Simulation summary

At the DFT-r2SCAN level, cubic sodium molybdate (under biaxial strain of +2% in the (001) plane) shows a lowest zone-centre optic mode frequency (negative when imaginary) of 111.0 1/cm, an average ε$_{∞}$ of 2.772, a polarization-averaged long-wavelength refractive index of 1.665 and a n$_{e}$ − n$_{o}$ of -0.012. Experimentally, unstrained Na2MoO4 (Fd-3m) has a refractive index of 1.714 (powder, at 589 nm, grain immersion). At the PW91 level, B1 barium sulfide (uniaxial strain ∥ [110]: +1%) shows a lowest zone-centre optic mode frequency (negative when imaginary) of 135.3 1/cm.